First-principles data

elpasolite NiNaRb2F6 was studied in HSE06, where its highest spin magnetic moment among all atomic sites equals 1.046 μB.
Within LDA, MnMg2CaSe4 (Fmmm) is found to have a highest spin magnetic moment among all atomic sites of 4.605 μB.
a (001)-oriented VAgSrTe3 surface (P2_1/m) (t_film = 9.4 Å) was studied in HSE06, where its highest spin magnetic moment among all atomic sites equals 2.195 μB.
a (010)-oriented double perovskite TiNiLa2O6 surface (t_film = 5.5 Å) was studied in PBEsol, where its highest spin magnetic moment among all atomic sites equals 1.455 μB.
A neutral vacancy on the Ga sublattice (site 3 of 4) in Ga4In3AsSb6 (Cm) (42-atom simulation cell) was studied in r2SCAN, where its highest spin magnetic moment among all atomic sites equals 0.136 μB.
Within r2SCAN+rVV10, a (001)-oriented TiRbSe2 surface (C2/c) (t_film = 8.3 Å) is found to have a highest spin magnetic moment among all atomic sites of 0.837 μB.
Within r2SCAN, H4CrO2Cl2 (C2/m) (remark: not the ground state) is found to have a highest spin magnetic moment among all atomic sites of 3.303 μB.
Within HSE06, a (110)-oriented Fe5O8 surface (C2/m) (t_film = 4.8 Å) is found to have a highest spin magnetic moment among all atomic sites of 4.109 μB.
Li6CuB4O10 (P1) was studied in rMGGAC, where its highest spin magnetic moment among all atomic sites equals 0.722 μB.
Within PBEsol, Tl11HgNb4S16 (I-4m2) is found to have a highest spin magnetic moment among all atomic sites of 0.281 μB.
Lu2V3O8 (C2/m) was studied in r2SCAN, where its highest spin magnetic moment among all atomic sites equals 1.681 μB.
As measured, RuLa2NaO6 (P21/c) has an ordered moment of 1.87 μB (monoclinic double perovskite, for Ru, 4 K, neutron powder diffraction). double perovskite RuLa2NaO6 was studied in AM05 (remark: not the ground state), where its highest spin magnetic moment among all atomic sites equals 1.896 μB.
Within r2SCAN+D3(BJ), a sheet of Mg2VBr6 (C2/m) (1 layer) is found to have a highest spin magnetic moment among all atomic sites of 2.665 μB.
Within PBEsol+U, β1-potassium hexafluorouranate(IV) is found to have a highest spin magnetic moment among all atomic sites of 1.682 μB.
Within rVV10, RuCuBr6 (C2/m) is found to have a highest spin magnetic moment among all atomic sites of 1.208 μB.
A neutral vacancy on the Mn sublattice in Ni7Pt2FeMn2 (Cmmm) (24-atom simulation cell) was studied in HSE06, where its highest spin magnetic moment among all atomic sites equals 4.083 μB.
MnCuCs2I6 (I4/mmm) was studied in TM, where its highest spin magnetic moment among all atomic sites equals 3.990 μB.
Within PBEsol+U, FeB2O4 (C2/c) (remark: not the ground state) is found to have a highest spin magnetic moment among all atomic sites of 3.747 μB.
Within HSE06, Mo replacing Li in alpha-lithia (on 1 of 32 sublattice sites) (remark: doubtful: two programs disagree under PBEsol) is found to have a highest spin magnetic moment among all atomic sites of 3.464 μB.
A neutral Ir vacancy in YIrZn4 (F-43m) (24-atom cell) was studied in r2SCAN+rVV10, where its highest spin magnetic moment among all atomic sites equals 0.053 μB.
Mn replacing Co in Pt7Co (Fm-3m) (on 1 of 4 sublattice sites) was studied in r2SCAN, where its highest spin magnetic moment among all atomic sites equals 4.266 μB.
Within r2SCAN+rVV10, iron(III) oxybromide (FeOBr) (P2/c) is found to have a highest spin magnetic moment among all atomic sites of 3.839 μB.
Within optB86b-vdW, Ba8BO15 (Cm) (remark: doubtful: the moment doesn't fit the electron count, so bands are partly filled on this k-mesh) is found to have a highest spin magnetic moment among all atomic sites of 0.148 μB.
a (010)-oriented GaNiAg2F8 surface (Cmmm) (t_film = 11.1 Å) was studied in HSE06, where its highest spin magnetic moment among all atomic sites equals 1.704 μB.
PdSi15O32 (P1) was studied in r2SCAN+D3(BJ)-ATM, where its highest spin magnetic moment among all atomic sites equals 0.762 μB.
a (10-10)-oriented MnFrBr3 surface (P6_3/mmc) (t_film = 6.6 Å) was studied in PBEsol (remark: not the ground state), where its highest spin magnetic moment among all atomic sites equals 4.451 μB.
a (010)-oriented CoAuNa2O4 surface (Amm2) (t_film = 9.0 Å) was studied in r2SCAN (remark: not the ground state), where its highest spin magnetic moment among all atomic sites equals 1.631 μB.
Ca2MnBr6 (P-31m) was studied in PBEsol+SOC, where its highest spin magnetic moment among all atomic sites equals 4.411 μB and its largest single-atom μ_orb (magnitude) equals 0.010 μB.
Br replacing O (4-fold site) in gamma-Ta2Ba4O9 (P6_3/m) (on 1 of 18 sublattice sites) was studied in LDA (remark: doubtful: differences from other cells or methods may come from unequal k-meshes, smearings or other settings), where its highest spin magnetic moment among all atomic sites equals 0.432 μB.
a (001)-oriented V4MgS8 surface (F-43m) (t_film = 4.9 Å) was studied in PBEsol, where its highest spin magnetic moment among all atomic sites equals 1.298 μB.
H4CoO2Br2 (C2/m) was studied in LDA+U, where its highest spin magnetic moment among all atomic sites equals 2.572 μB.
The (100) surface of RbCrI3 (C2/m) (6.8 Å film) was studied in r2SCAN+rVV10, where its highest spin magnetic moment among all atomic sites equals 3.848 μB.